Calculated properties

When ZrSnBr<sub>6</sub> (R-3) is calculated with hybrid DFT (HSE06), the computed band gap is 2.4 eV.
When FeBrCl (P222<sub>1</sub>) is calculated with DFT (r2SCAN), the computed band gap is 0.8 eV.
We ran hybrid DFT (HSE06) on TlSbTe<sub>2</sub> (R-3m) and found that its computed band gap is 0.3 eV.
We ran DFT (r2SCAN) on CdSO4 (I41/amd) and found that its computed band gap is 4.2 eV.
We ran hybrid DFT (HSE06) on InOF (Pbcm) and found that its computed band gap is 2.8 eV.
We ran r²SCAN+rVV10 on Tl<sub>2</sub>Zn<sub>3</sub>O<sub>4</sub> (C2/c) and found that its computed band gap is 1.9 eV.
When BaCu<sub>4</sub>Se<sub>3</sub> (P4/mmm) is calculated with hybrid DFT (HSE06), the computed band gap is 0.9 eV.
We ran DFT (r2SCAN) on MgTi<sub>3</sub>Mo<sub>2</sub>Cu<sub>2</sub> (P4/mmm) and found that its computed band gap is 0.0 eV.
We ran DFT (r2SCAN) on KTlCO<sub>3</sub> (C2/c) and found that its computed band gap is 3.6 eV.
We ran HSE06+D3 on ZrS<sub>2</sub>Cl<sub>2</sub> (P-1) and found that its computed band gap is 2.4 eV.
When ordered BeTe<sub>0.5</sub>Se<sub>0.5</sub> (P-4m2) is calculated with HSE06+D3, the computed band gap is 2.5 eV.
We ran hybrid DFT (HSE06) on CaSnSe2 (R-3m) and found that its computed band gap is 1.4 eV.
We ran hybrid DFT (HSE06) on chalcopyrite MgSiP<sub>2</sub> (I-42d) and found that its computed band gap is 2.0 eV. In the lab, MgSiP2 (I-42d) shows a band gap of 2.34 eV (chalcopyrite, UV-vis-NIR transmittance).
When Li2PdCl6 (P-1) is calculated with r²SCAN+rVV10, the computed band gap is 1.5 eV.
We ran hybrid DFT (HSE06) on vacancy-ordered double perovskite Rb2SnBr6 (Fm-3m) and found that its computed band gap is 2.2 eV.
When PbTi2SnO6 (R-3) is calculated with hybrid DFT (HSE06), the computed band gap is 2.1 eV.
We ran hybrid DFT (HSE06) on SrBe<sub>3</sub>O<sub>4</sub> (P-62c) and found that its computed band gap is 5.7 eV.
When Cs2PtAs2 (Cmcm) is calculated with r²SCAN+rVV10, the computed band gap is 0.8 eV.
We ran hybrid DFT (HSE06) on BaAgSb (P6<sub>3</sub>/mmc) and found that its computed band gap is 0.5 eV.
When Ni<sub>2</sub>RhPt<sub>2</sub> (P4/m) is calculated with DFT (r2SCAN), the computed band gap is 0.0 eV.
When InGaTeO<sub>6</sub> (P312) is calculated with hybrid DFT (HSE06), the computed band gap is 3.4 eV.
When Hf<sub>2</sub>N<sub>2</sub>Po (C2/c) is calculated with hybrid DFT (HSE06), the computed band gap is 1.5 eV.
When TlInF6 (R-3) is calculated with hybrid DFT (HSE06), the computed band gap is 4.6 eV.
We ran hybrid DFT (HSE06) on P-Cu<sub>2</sub>WS<sub>4</sub> and found that its computed band gap is 2.2 eV. When Cu2WS4 (I-42m) is measured, the optical gap is 2.1 eV (roughly, at an unstated temperature, by diffuse reflectance, on a powder).